LAK gives ScInAl2O6 (P-3m1, No. 164) a mean atomic volume of 10.8 Å³/atom.
HSE12+SOC gives stannite Cu2HgGeS4 (I-42m, No. 121) (biaxial ε∥ = +1%, (100) plane) a mean atomic volume of 20.2 Å³/atom. Experimentally, unstrained Cu2HgGeS4 (I-42m) has a volume of 19.84 Å³/atom (diffraction).
vdW-DF-cx predicts that TiPtSi (P-62m) (remark: doubtful: it includes the strain energy of another functional's geometry) has an enthalpy of formation of -0.99 eV/atom.
rSCAN gives MoMn2AlB4 (Pmmm, No. 47) an average DOS within approximately ±0.2 eV of the Fermi level of 0.385 states/eV per atom, a spin polarization around the Fermi energy of -37.27 % and a maximum local spin moment of 2.138 Bohr magnetons.
r²SCAN predicts that Y4Ni2ZnGa (R-3m) has a mean atomic volume of 21.0 Å³/atom.
PBE0@PBE predicts that demicheleite-(I) (bismuth sulfide iodide) (Pnma, No. 62) has a calculated VBM–CBM gap of 3.18 eV. As measured, it has an optical gap of 1.58 eV (light polarised E perpendicular to c).
r²SCAN predicts that GaAl3B2N6 (P3m1, No. 156) (under 2.5 GPa pressure) has a CBM effective mass of 0.41 mₑ.
r²SCAN+D3(BJ) predicts that C18H12N2S2 (P-1, No. 2) (under 2 GPa pressure) has a mean atomic volume of 9.3 Å³/atom.
r²SCAN predicts that WTeO6 (Cmmm, No. 65) has a maximum first-shell O–neighbour separation r_max of 1.924 Å.
r²SCAN+SOC gives Cu8AgAu (P2/m) an enthalpy of formation of 0.07 eV/atom.
HSE06+D3(BJ) gives C5H4N2O2 (P2_1/m, No. 11) (under 2 GPa pressure) a CBM effective mass of 2.44 mₑ.
r²SCAN predicts that MgZn7O8 (Cm, No. 8) (biaxial ε∥ = +0.8%, (100) plane) has an orientationally averaged effective hole mass (harmonic average) of 0.702 mₑ, an energy relative to the unstrained structure of 0.858 meV per atom and a ⟨σ∥⟩ (tension positive) of 1.464 GPa.